{"formula": "GdNbO4", "sg": "I41/a", "xc": "r2SCAN", "volume [Å³/atom]": 12.8}
{"formula": "CsCl-type NiSi", "xc": "r2SCAN", "volume [Å³/atom]": 11.0, "expt.": "NiSi (Pnma): volume = 12.09 Å³/atom (diffraction)"}